DFT results

[r²SCAN+U+rVV10] CdI2-type CoBr2(10-11) surface, Br-terminated, with Co beneath, from the bulk band edges: ionization energy = 7.47 eV
[HSE06] zircon-type HfSiO4, oxygen divacancy (Vac_{O}–Vac_{O}) (remark: some electrons of v_O(-3) may be the host's own): association energy (Fermi level at the conduction band minimum, energy released on pairing) = -1.23 eV
[r2SCAN] GdZnIn(0001) surface [P63/mmc], terminated by a half layer of Gd, with ZnIn beneath: work function φ = 2.50 eV
[HSE06] Gd6MoO12 [R-3], (21-34) surface, ending in GdO2 over Gd4MoO8, from the bulk band edges: electron affinity = 2.60 eV
[r2SCAN] HfTi3Se [Pnma]: distance between the nearest titanium and selenium atoms = 2.59 angstrom, distance between the nearest hafnium and selenium atoms = 2.81 angstrom
[r²SCAN+rVV10 with HSE06 band edges] tetragonal BiOCl, vacant Cl site, growth conditions giving the lowest defect formation energy (remark: further charges may be stable): defect formation energy at mid-gap = -0.20 eV
[r2SCAN] YCoGa(001) surface [Pnma], Y-terminated, with Ga beneath: Δz of surface Y (positive away from the slab center) = -0.19 angstrom
[r²SCAN with HSE06 band edges] Li5TaO5 [C2/m], N atom occupying an O lattice site, crystallographic site 2d, (x, y, z) = (0, 0.5, 0.5): ZPL energy for electron capture by the 0 charge state = 3.57 eV, reorganisation energy λ for electron capture by a centre of charge 0 = 1.36 eV, average phonon energy ⟨ħω⟩ for electron trapping at a defect of charge 0 = 65 meV, lower bound to the Huang-Rhys S factor for electron capture at a centre in charge state 0 = 21.1, classical energy barrier to non-radiative electron capture by the defect in charge state 0 = 0.89 eV, free-to-bound emission peak (radiative electron capture, initial q = 0) = 2.21 eV
[r2SCAN] Ag2AlBO4(123) surface [I-4], O-terminated, with Ag (out of AgO) and Ag beneath, from the bulk band edges: electron affinity = 3.92 eV
[r²SCAN with HSE06 band edges] Li4Ta3NbO12 [R3] (remark: only lower bounds): p-type doping limit above the VBM = 2.18 eV, n-type doping limit below the CBM = 0.64 eV
[r²SCAN with HSE06 band edges] LaV3O9 [P21/m], native La interstitial (remark: further charges may be stable): zero-phonon line for hole capture in charge state +2 = 2.68 eV, dFC (hole capture, initial charge state +2) = 0.40 eV, average phonon energy for hole capture in charge state +2 = 85 meV, lower bound to the Huang-Rhys S factor for hole capture at a centre in charge state +2 = 4.7, crossing-point barrier for nonradiative multiphonon hole capture by the center in charge state +2 = 3.23 eV, PL peak position for radiative hole capture by the +2 charge state = 2.28 eV
[r²SCAN with HSE06 band edges] cubic BaZrO3 [Pm-3m], native O interstitial (remark: further charges may be stable): zero-phonon line for hole capture in charge state -2 = 2.43 eV, dFC (hole capture, initial charge state -2) = 1.36 eV, average phonon energy for hole capture in charge state -2 = 42 meV, crossing-point barrier for nonradiative multiphonon hole capture by the center in charge state -2 = 0.21 eV, PL peak position for radiative hole capture by the -2 charge state = 1.07 eV, spectral width of the emission at T = 300 K (h⁺ capture, initial q = -2) = 0.69 eV
[r²SCAN+rVV10] MgMnSb2S4Br2 [C2/m]: distance between the nearest antimony and sulfur atoms = 2.49 angstrom, distance between the nearest manganese and sulfur atoms = 2.50 angstrom, distance between the nearest magnesium and sulfur atoms = 2.62 angstrom, distance between the nearest magnesium and bromine atoms = 2.64 angstrom
[r2SCAN] tetragonal LaOF: formation energy = -4.16 eV/atom; vs expt.: LaOF (R-3m): formation enthalpy -1211 kJ/mol (powder, 298 K, oxide melt drop solution calorimetry)
[r2SCAN] BaNi2Ge2(110) surface [Pnma], Ge-terminated, with Ba beneath: specific surface energy = 0.91 J m⁻²
[HSE06] Ag2In2Te3S [C2], interstitial H: (+1/0) CTL above the VBM = 1.05 eV, (+1/0) CTL below the CBM = 0.01 eV